cubic AgReO4 (F-43m) | DFT (r2SCAN) | atomic volume 33 Å³ per atom; vs experiment: AgReO4 (I41/a): volume 14.18 Å³/atom (297 K, diffraction)
BaCoInO4 (C2/c) | r²SCAN+U | atomic volume 14 Å³ per atom